Computed values

At the r2SCAN level, tetragonal CuPdTi<sub>4</sub> in P4/mmm, no. 123 (fixed Zr<sub>4</sub>PdCu cell) shows an elastic constant C<sub>33</sub> of 52.67 GPa, an elastic constant C<sub>44</sub> of 37.19 GPa, a ν<sub>VRH</sub> of 0.201, a polycrystalline P-wave velocity of 3.956 km s⁻¹, a polycrystalline transverse sound velocity of 2.420 km s⁻¹ and a Debye temperature Θ<sub>D</sub> from the average sound velocity of 294.5 K. At the rev-vdW-DF2 level, tetragonal Cu<sub>2</sub>YAs<sub>2</sub>Te<sub>2</sub>O<sub>4</sub> in I4/mmm, no. 139 shows a formation energy from the elements of -1.31 eV/atom. According to optB88-vdW, hexagonal GaAuHf in P-62m, no. 189 has a formation energy from the elements of -0.45 eV/atom. According to OFR2, orthorhombic NiW<sub>3</sub>TaSi<sub>7</sub> in Pmm2, no. 25 has a D(E) averaged from about 0.4 eV below to about 0.4 eV above E<sub>F</sub> of 0.507 states/eV per atom. At the PET-MAD-S 1.6 (machine-learned potential) level, tetragonal ZnIr<sub>3</sub>V<sub>2</sub> in P4/mmm, no. 123 shows an arithmetic mean of the Voigt and Reuss shear moduli of 85.82 GPa, an E<sub>Hill</sub> of 228.4 GPa, an elastic constant C<sub>11</sub> of 348.3 GPa, an elastic constant C<sub>12</sub> of 170.2 GPa, an elastic constant C<sub>13</sub> of 170.5 GPa and an elastic constant C<sub>33</sub> of 306.0 GPa. At the PBEsol level, K2Cd2STeSe in #8 (remark: doubtful) shows a harmonic mean of the directional hole effective masses of 0.471 m_e. At the MACE-MPA-0 (machine-learned potential) level, monoclinic TiScNa<sub>2</sub>O<sub>4</sub> in P2/m, no. 10 (biaxial ε<sub>∥</sub> = +1.6%, (001) plane) shows a V/N of 11.7 Å³ per atom. According to HSE06, tetragonal Ru<sub>8</sub>Mo in I4/mmm, no. 139 (remark: doubtful: it includes the strain energy of another functional's geometry) has a formation energy from the elements of 0.13 eV/atom. At the SevenNet-l3i5 (machine-learned potential) level, X2-Y2SiO5 in C2/c (-2% biaxial strain in the (001) plane) shows a strain energy E<sub>s</sub> of 7.650 meV atom⁻¹ and an average in-plane stress (tensile positive) of -4.482 GPa. According to HSE06, monoclinic Ge<sub>2</sub>TiSe<sub>2</sub>Te<sub>2</sub> in C2/m, no. 12 (remark: doubtful: the cell's symmetry or starting geometry may have kept it from a lower structure) has a theoretical E<sub>gap</sub> of 0.00 eV. According to B1WC, rhombohedral tin disulfide in R-3m, no. 166 (uniaxial strain ∥ [1-100]: +2.4%, transverse dimensions constant) has a theoretical E<sub>g</sub> (direct) of 2.358 eV. Measurements on unstrained SnS2 (CdI2 type (C6), P-3m1) find a smallest direct gap of 2.88 eV (direct transition, optical absorption). According to r2SCAN, In2B2Al3As7 in R3m (-1% biaxial strain in the (0001) plane) has a strain energy E<sub>s</sub> of 2.172 meV atom⁻¹ and an average in-plane stress (tensile positive) of -1.575 GPa. According to PBEsol, tetragonal AlCr<sub>4</sub> in I4/m, no. 87 has an elastic constant C<sub>33</sub> of 423.2 GPa, an elastic constant C<sub>44</sub> of 124.5 GPa, a ν<sub>VRH</sub> of 0.271, a polycrystalline P-wave velocity of 7.785 km s⁻¹, a polycrystalline transverse sound velocity of 4.361 km s⁻¹ and a Debye temperature Θ<sub>D</sub> from the average sound velocity of 637.4 K. According to r2SCAN+rVV10, orthorhombic SnZrTe<sub>10</sub> in Amm2, no. 38 has a V/N of 34.9 Å³ per atom. According to r2SCAN+rVV10, triclinic C<sub>16</sub>H<sub>4</sub>F<sub>6</sub>P<sub>2</sub>Te<sub>2</sub> in P-1, no. 2 (remark: doubtful) has an electron effective mass m* of 4.77 m_e. At the PBEsol level, MgGa3 in Pm-3m (remark: doubtful) shows an avg. Fermi velocity v<sub>F</sub> of 12.22 10⁵ m/s. At the PBEsol level, cubic AlRuSr<sub>2</sub>Se<sub>6</sub> in Fm-3m, no. 225 shows a D(E) averaged from about 0.2 eV below to about 0.2 eV above E<sub>F</sub> of 0.923 states/eV per atom, a spin polarization around the Fermi energy of 6.53 % and a largest local magnetic moment (spin contribution) of 0.756 Bohr magnetons. According to optB88-vdW, TiVAl in I4mm (on the lattice of CoVAl) has a net magnetic moment μ of 0.12 μB/atom. At the HSE06 level, Mo5Ge3 in I4/mcm (-2.25% uniaxial strain along [110]) shows a D(E) averaged from about 0.4 eV below to about 0.4 eV above E<sub>F</sub> of 0.502 states/eV per atom. At the MS2 level, pyrite-type titanium dioxide in Pa-3, no. 205 shows a V/N of 9.6 Å³ per atom. In the lab, TiO2 (P42/mnm) shows a volume of 10.41 Å³/atom (diffraction). At the r2SCAN level, orthorhombic Sn<sub>6</sub>SiGe<sub>3</sub> in Imm2, no. 44 (P = 1 GPa) shows an a of 4.329 Å, a lattice parameter b of 4.356 Å, a c-axis lattice parameter of 30.96 Å, a calculated density of 5.452 g/cc, an average nearest-neighbor distance ⟨d<sub>NN</sub>⟩ of 2.619 Å and a d<sub>min</sub>(Si–first shell) of 2.508 Å. At the optB88-vdW level, tetragonal BiNbTi in P4/nmm, no. 129 shows a theoretical E<sub>gap</sub> of 0.00 eV. According to WC, Lu5Se4P in I4/mmm (remark: doubtful: it includes the strain energy of another functional's geometry) has a formation energy from the elements of -1.69 eV/atom. According to HSEsol, BiTaO4 in P2/c has a theoretical E<sub>gap</sub> of 3.78 eV. Experimentally, BiTaO4 (phase not stated) has a band gap of 2.6 eV. According to r2SCAN, SrPb2Te3 in P-3m1 has a V/N of 36.0 Å³ per atom. At the HSEsol level, CsCl-type AuTi (P = 2.5 GPa) shows a D(E) averaged from about 0.2 eV below to about 0.2 eV above E<sub>F</sub> of 0.503 states/eV per atom, a spin polarization around the Fermi energy of 15.60 % and a largest local magnetic moment (spin contribution) of 0.981 Bohr magnetons. When AuTi (orthorhombic Pmma) at ambient pressure is measured, the ordered moment is 0.15 μB (for Ti, neutron diffraction). At the GAM level, K2UO4 in Cmmm shows a V/N of 22.0 Å³ per atom. When K2UO4 (I4/mmm) is measured, the volume is 17.62 Å³/atom (diffraction). According to r2SCAN+D3(BJ), trigonal Al<sub>4</sub>Ga<sub>4</sub>Se<sub>7</sub>S in P3m1, no. 156 has a harmonic mean of the directional hole effective masses of 0.528 m_e. According to LAK, orthorhombic Ni<sub>4</sub>PdPtFe<sub>2</sub> in Pmm2, no. 25 has a D(E) averaged from about 0.2 eV below to about 0.2 eV above E<sub>F</sub> of 0.530 states/eV per atom, a spin polarization around the Fermi energy of -54.17 % and a largest local magnetic moment (spin contribution) of 3.418 Bohr magnetons. According to PET-OMat-S (machine-learned potential), hexagonal Co<sub>5</sub>NiGe<sub>3</sub> in P6<sub>3</sub>/mcm, no. 193 has a compression modulus of 191 GPa. According to PBEsol, trigonal AlZnNi<sub>4</sub>Zr<sub>2</sub> in P-3m1, no. 164 has a lowest optical phonon frequency at Γ (imaginary shown as negative) of 109.8 cm⁻¹. According to SevenNet-0+D3(BJ) (machine-learned potential), C12H12S4 in P21/c (at 4 GPa) (remark: without LO-TO splitting) has a highest Γ-point phonon frequency of 3016 cm⁻¹.